Calculated properties

Compound; Space group; Case; experiment; Theory; Remark; Result
In2ScLuN4; Cm; -; -; LAK; -; volume 12.9 Å3/atom
Sc2InBN4; Cm; +1.5% biaxial strain parallel to (010); -; DFT-PBEsol; -; lowest ω_opt(Γ) (< 0 if imaginary) -446.8 cm⁻¹
MnFePtNi; Pmmm; +3% biaxial strain in the (010) plane; -; DFT-PBEsol; not the ground state; volume 12.4 Å3/atom
NaH; Fm-3m; -; highest zone-centre phonon = 500.3 cm⁻¹ (powder, zone-centre TO phonon); revPBE; without LO-TO splitting; highest Γ-point phonon frequency 450 cm⁻¹
WZrO5; C2; Amm2 ordered phase; -; DFT-PBE; -; volume 14.6 Å3/atom
beta-Mg3As2; P-3m1; -; -; DFT (r2SCAN); -; "Hill shear modulus 26.35 GPa; E_Hill 68.74 GPa; second-order elastic constant C11 109.1 GPa; second-order elastic constant C12 50.09 GPa; second-order elastic constant C13 27.61 GPa"
W3MoSe8; P-6m2; -1% biaxial strain in the (0001) plane; -; MACE-MPA-0+D3(BJ) (machine-learned potential); -; volume 20.2 Å3/atom
SrPbTi2O6; P4/mmm; on the lattice of SrPbSn2O6; -; DFT-PBE; -; "mean nearest-neighbour distance 2.224 angstrom; ⟨d_NN⟩ (Ti site, 6-fold coordination) 2.060 angstrom"